Benchmark for C18N2S2Br2F10 (P21/c)

### Volume
| source | value | notes |
|---|---|---|
| HSE06+D3 | 14.66 Å³/atom | calculated |
| rVV10 | 13.83 Å³/atom | calculated |
| r2SCAN+D3(BJ) | 13.96 Å³/atom | calculated |
| r2SCAN+rVV10 | 13.61 Å³/atom | calculated |
| r2SCAN+D3(BJ)-ATM | 14.09 Å³/atom | calculated |
| lab | 14.10 Å³/atom | 110 K, diffraction |